{"compound": "V2AlC MAX phase", "system": "+1.5% uniaxial deformation along [1-100]", "method": "optB88-vdW", "calculated energy band gap [eV]": 0.00, "measured": "unstrained V2AlC (MAX phase, P63/mmc): band gap 0 eV (a metal, no gap)"}
{"compound": "tetragonal Hf1 Pt1 Rh2", "space_group": "#123", "method": "HSE06 hybrid DFT", "calculated energy band gap [eV]": 0.00}
{"compound": "trigonal ordered GaP0.75As0.25", "space_group": "#156", "system": "(11-20) plane strained biaxially by +0.5%", "method": "DFT-LDA", "calculated energy band gap [eV]": 0.92, "measured": "GaP0.75As0.25 (alloy, F-43m): band gap 2.12 eV (300 K, indirect, single-crystal epitaxial film, optical measurement)"}
{"compound": "orthorhombic Al5 Ba2 Ga1 Mg2", "space_group": "#21", "method": "HSE06 hybrid DFT", "calculated energy band gap [eV]": 0.00}
{"compound": "monoclinic Au2 Bi2 Cs1 K3", "space_group": "#6", "method": "r2SCAN50", "calculated energy band gap [eV]": 3.04}
{"compound": "cubic Sr2Si", "space_group": "Fm-3m", "system": "+0.8% biaxial strain in the (001) plane", "method": "rSCAN", "calculated energy band gap [eV]": 0.47}
{"compound": "monoclinic Al1 In3 P3 Sb1", "space_group": "#6", "system": "-1.2% uniaxial deformation along [100]", "method": "HSE06 hybrid DFT", "calculated energy band gap [eV]": 0.95}
{"compound": "InAlN2", "space_group": "R3m", "method": "MGGAC", "calculated energy band gap [eV]": 1.46, "measured": "Al0.5In0.5N (alloy, wurtzite, P63mc): optical gap 2.56 eV (film, sputtered on sapphire, degenerate n-type 10^20-10^21 cm-3, Burstein-Moss shifted)"}
{"compound": "trigonal Ca2 F2 S1", "space_group": "#164", "method": "HSE06 hybrid DFT", "calculated energy band gap [eV]": 4.69}
{"compound": "Sn2Sb3As3", "space_group": "Fmm2", "method": "r2SCAN meta-GGA", "calculated energy band gap [eV]": 0.00}
{"compound": "CoNi2AgAl4", "space_group": "P4/mmm", "method": "SCAN", "calculated energy band gap [eV]": 0.00}
{"compound": "hexagonal ordered Si0.5Ge0.5", "space_group": "#187", "system": "(0001) plane strained biaxially by +1%, remaining dimensions unchanged", "method": "GLLB-SC", "calculated energy band gap [eV]": 0.70, "measured": "Si0.5Ge0.5 (alloy, amorphous): optical gap 1.45 eV (film, hydrogenated a-Si,Ge:H, about 50 at.% Ge, glow discharge, Tauc plot)"}
{"compound": "BaCo2F6", "space_group": "P-31m", "system": "+0.8% uniaxial strain along [11-20]", "method": "r2SCAN0", "calculated energy band gap [eV]": 6.41}
{"compound": "monoclinic Hf1 S1 Se3 Sn1", "space_group": "#8", "method": "r2SCAN0+SOC", "calculated energy band gap [eV]": 2.04}
{"compound": "tetragonal Ca1 Ge2 Ir2", "space_group": "#139", "method": "r2SCAN meta-GGA", "calculated energy band gap [eV]": 0.00}
{"compound": "orthorhombic Ba1 Ca1 Ge6 Ir2", "space_group": "#38", "system": "external pressure of 6 GPa", "method": "SG4", "calculated energy band gap [eV]": 0.00}
{"compound": "orthorhombic Pt4 Si1 Sn3 Ti4", "space_group": "#25", "method": "WC", "calculated energy band gap [eV]": 0.79}
{"compound": "V4Ir6AlIn", "space_group": "I4/mmm", "method": "HISS", "calculated energy band gap [eV]": 0.00}
{"compound": "tetragonal Ge7 Pd5", "space_group": "#107", "method": "HSE03", "calculated energy band gap [eV]": 0.00}
{"compound": "Ga2STe2", "space_group": "Imm2", "system": "at 6 GPa", "method": "HSE12", "calculated energy band gap [eV]": 1.87}
{"compound": "Be2Hg4TeSe5", "space_group": "Cm", "system": "-3% biaxial strain in the (001) plane", "method": "DFT (PBEsol)", "calculated energy band gap [eV]": 0.15}
{"compound": "monoclinic Al1 B2 N3", "space_group": "#8", "system": "-1% uniaxial deformation along [100]", "method": "SCAN+rVV10", "calculated energy band gap [eV]": 3.23}
{"compound": "orthorhombic ordered Sn0.5Ge0.2Si0.3", "space_group": "#44", "system": "(100) plane strained biaxially by -2.4%, remaining dimensions unchanged", "method": "HSE06 hybrid DFT", "calculated energy band gap [eV]": 0.00}
{"compound": "YSF", "space_group": "Pnma", "method": "HSE06 hybrid DFT", "calculated energy band gap [eV]": 4.22}
{"compound": "monoclinic As1 Bi1 Mg4 N6", "space_group": "#8", "system": "in the Mg4BiSbN6 lattice", "method": "B3LYP", "calculated energy band gap [eV]": 2.60}
{"compound": "cubic Ag1 Cu1 Mg1 Sc1", "space_group": "#216", "method": "HSE06 hybrid DFT", "calculated energy band gap [eV]": 0.00}
{"compound": "SrCaAl2Si2O8F2", "space_group": "C2", "method": "evGW0@r2SCAN", "calculated energy band gap [eV]": 8.39}
{"compound": "α-AgAlO2", "system": "external pressure of 3 GPa", "method": "GLLB-SC", "calculated energy band gap [eV]": 2.61, "measured": "AgAlO2 (3-layer polytype, R-3m) at ambient pressure: band gap 3.2 eV (powder, diffuse reflectance)"}
{"compound": "tetragonal Al1 K1 O4 Si1", "space_group": "#82", "system": "(110) plane strained biaxially by +3.6%, remaining dimensions unchanged", "method": "HISS", "calculated energy band gap [eV]": 6.89}
{"compound": "rhombohedral As4 Ga1 In4 P1", "space_group": "#160", "system": "(0001) plane strained biaxially by +4.5%", "method": "rev-vdW-DF2", "calculated energy band gap [eV]": 0.00}
{"compound": "rhombohedral Cd4 S1 Se2 Te1", "space_group": "#160", "system": "(10-10) plane strained biaxially by -1%", "method": "DFT-LDA", "calculated energy band gap [eV]": 0.00}
{"compound": "cubic Ir1 Nb1 Sn1", "space_group": "#216", "system": "(001) plane strained biaxially by +1.6%, remaining dimensions unchanged", "method": "DD-r2SCANH", "calculated energy band gap [eV]": 1.04}